According to r²SCAN, In incorporated on the Si sublattice (10-fold site) in Ge2 Si2 Ta1 Ti1 (#5) (12.5% In doping) has a lattice constant a of 4.965 Å, a lattice constant b of 8.549 Å, a lattice constant c of 5.033 Å, a mean distance from the doped site to its 10 nearest neighbours of 2.833 Å and a change in volume per atom of 2.716 %. According to r2SCAN+D3(BJ), P substituting for Se (site 5 of 5) in Pt3SSe5 (Cm) (1 in 15) has a lattice constant a of 11.96 Å, a lattice constant b of 3.704 Å, a lattice constant c of 8.177 Å, a mean distance from the doped site to its 3 nearest neighbours of 2.398 Å and a change in volume per atom of -3.648 %. Experimentally, SrFCl (P4/nmm) has a = 4.126 Å (PbFCl type). At the r²SCAN level, matlockite-type SrFCl (P4/nmm) shows a lattice constant a of 4.127 Å and a lattice constant c of 6.981 Å. In experiments on CdGa2Se4 (I-4), a = 5.7 Å (thiogallate type (defect chalcopyrite)). At the PBEsol level, defect chalcopyrite CdGa2Se4 (#82) shows a lattice constant a of 5.724 Å and a lattice constant c of 10.83 Å. According to PBEsol, Hf1 O9 Sr3 Ti2 (#65) has a lattice constant a of 5.596 Å, a lattice constant b of 16.79 Å and a lattice constant c of 3.984 Å. At the PBEsol level, Pt3PdSi4 (Pm) (under +1% of biaxial strain in the (010) plane (on the ordered crystal's own axes)) shows a lattice constant a of 5.631 Å, a lattice constant b of 3.524 Å and a lattice constant c of 6.018 Å. In experiments on FeAsS (P21/c), a = 5.761, b = 5.684, c = 5.767 Å (single crystal, 298 K, single-crystal X-ray diffraction, on the paper's own axes) and the density is 6.18 g/cm³ (arsenopyrite, X-ray density). According to LDA, arsenopyrite FeAsS has a lattice constant a of 5.630 Å, a lattice constant b of 5.560 Å, a lattice constant c of 5.654 Å, a density of 6.604 g/cm³, a mean distance to the nearest neighbour of 2.211 Å and a β of the conventional cell of 112.3 °. According to LDA, In incorporated on the Ge sublattice (site 4 of 6) in Ge6 Pb1 Sn1 (#156) (1/24 substitution) has a lattice constant a of 4.158 Å, a lattice constant c of 13.78 Å, a mean distance from the doped site to its 4 nearest neighbours of 2.604 Å and a change in volume per atom of 0.958 %. According to PBE, ordered Mg0.5Zn0.5F2 (#65) has a lattice constant a of 6.702 Å, a lattice constant b of 6.728 Å, a lattice constant c of 3.136 Å, a density of 3.891 g/cm³, a mean distance to the nearest neighbour of 2.028 Å and a shortest distance between two atoms of 2.016 Å. According to PBE, Au incorporated on the Ag sublattice in Ag1 La1 Pb1 Sb1 (#129) (1/8 substitution) has a lattice constant a of 4.674 Å, a lattice constant c of 10.08 Å, a mean distance from the doped site to its 12 nearest neighbours of 3.244 Å and a change in volume per atom of -0.134 %. According to PBE+D3(BJ), S4 Ta1 V1 (#187) has a lattice constant a of 3.234 Å and a lattice constant c of 11.79 Å. According to PBEsol, Si incorporated on the P sublattice in ordered NbAs0.5P0.5 (#44) (11.1% Si doping) has a lattice constant a of 3.369 Å, a lattice constant b of 3.403 Å, a lattice constant c of 11.44 Å, a mean distance from the doped site to its 6 nearest neighbours of 2.575 Å and a change in volume per atom of 0.343 %.